[GGA-PBEsol] orthorhombic SeO3 (Pnna, orthorhombic): V/N = 10.6 Å³ per atom [lab value: SeO3 (P-421c): volume 15.32 Å³/atom (diffraction)]